DFT results

| Crystal | Space group | Case | Functional | Remark | Magnetic moment per atom [μ_B/atom] | observed |
|---|---|---|---|---|---|---|
| LiLu₂RuO₆ | P2₁/c | lattice fixed to that of LiLa₂RuO₆ | DFT (PBEsol) | - | 0.30 | - |
| Ta₃MnS₈ | R3̄m | - | rVV10 | - | 0.17 | - |
| EuZn | P4/mmm | - | HISS | - | 0.00 | - |
| CrRh₄CuGa₂ | P4/mmm | 2.5 GPa | r2SCAN meta-GGA | - | 0.00 | - |
| EuAgTeF | P4/nmm | - | BEEF-vdW | - | 1.75 | - |
| CrNiIrPt | Pmmm | - | r2SCAN+rVV10 | - | 0.73 | - |
| CoRu₂Cu | P4/mmm | - | r2SCAN meta-GGA | - | 0.65 | - |
| Co₄AlIn₂Ge | Pmmm | +4.5% (001) biaxial strain, out-of-plane dimension fixed | r2SCAN meta-GGA | - | 0.43 | - |
| Sr₂LaRu₃O₉ | P3̄m1 | - | DFT (PBEsol) | - | 0.27 | - |
| Mn2FeGa | F-43m | -3% biaxial strain in the (001) plane | DFT-LDA | doubtful | 0.26 | unstrained Mn2FeGa (tetragonal Heusler (D0_22-type), I4/mmm): saturation moment per atom 0.1775 μB (5 K, magnetometry) |
| GdRbS2 | R-3m | - | HSE06 hybrid DFT | - | 1.75 | - |
| Y2TiNbSi2 | P-4m2 | - | optB88-vdW | - | 0.00 | - |
| NiPt₅Fe₂ | I4/mmm | - | BEEF-vdW | - | 1.15 | - |
| MnNi₅ | Cmmm | +2.25% [100]/[010] shear strain | HSE06 hybrid DFT | - | 1.33 | - |
| VPt3 | Pm-3m | -1.5% uniaxial strain along [001] | r2SCAN+rVV10 | - | 0.33 | unstrained VPt3 (Pm-3m): saturation moment per atom 0.025 μB (4.2 K, high-field magnetization to 150 kOe) |
| ZrTaFe₂ | P4/mmm | - | rMS-RPBEl | - | 0.30 | - |
| TaVIr₂O₈ | Immm | +0.5% equibiaxial strain in (001) | r2SCAN+rVV10 | - | 0.04 | - |
| V₃Mn₆Zn₂Cd | Cmmm | - | r2SCAN meta-GGA | doubtful | 1.14 | - |
| BaFe₂Sb₂ | I4/mmm | - | r2SCAN meta-GGA | not the ground state; doubtful: it relaxed to a cell whose proportions differ from the given one's by over 8% | 1.23 | - |
| MnCo₂Zn₄ | R3̄m | - | DFT (PBEsol) | - | 0.56 | - |
| BaCrF6 | R-3m | -1% biaxial strain in the (0001) plane | MVS | - | 0.25 | - |
| Ni₅Cu | P4/mmm | - | DFT (PBEsol) | - | 0.46 | - |
| pyrochlore Lu2V2O7 | Fd-3m | at 3 GPa | DFT (PBEsol) | - | 0.18 | Lu2V2O7 (pyrochlore, Fd-3m) at ambient pressure: saturation moment per atom 0.169 μB (4.2 K) |
| MnN | P-62m | - | r2SCAN meta-GGA | - | 1.35 | - |
| Mn₂Sn | I4/mmm | - | HSE06 hybrid DFT | doubtful: it relaxed to a cell whose proportions differ from the given one's by over 8% | 2.56 | Mn2Sn (P63/mmc): saturation moment per atom 0.9 μB |
| Cs₂AlVTe₄ | C2 | - | r2SCAN meta-GGA | - | 0.25 | - |
| BaMnWO₆ | P312 | under uniaxial strain of -2% in the [112̄0] direction | PBEsol+U | - | 0.33 | - |
| BaSr2FeO5 | Immm | - | DFT (PBEsol) | doubtful: the k-mesh, or the interpolation on it, may be too coarse | 0.31 | - |
| CrMoNi₁₀ | I4/mmm | - | DFT (PBEsol) | - | 0.37 | - |
| BaMoF₆ | R3̄m | - | r2SCAN+rVV10 | - | 0.25 | - |
| CaCo₂O₆ | P3̄1m | - | DFT-LDA | - | 0.44 | - |
| Ba₂IrZnO₆ | Fm3̄m | 6 GPa | MS-B86bl | not the ground state | 0.30 | - |